{"formula": "Cd4S2SeTe", "sg": "Pmmm", "xc": "PBEsol", "average volume per atom [Å3/atom]": 22.1}
{"formula": "6H-carborundum", "sg": "P6₃mc", "case": "started as P63mc (form 1)", "xc": "non-SCC DFTB (tight binding)", "average volume per atom [Å3/atom]": 10.5, "lab value": "volume 10.36 Å³/atom (6-layer polytype, diffraction)"}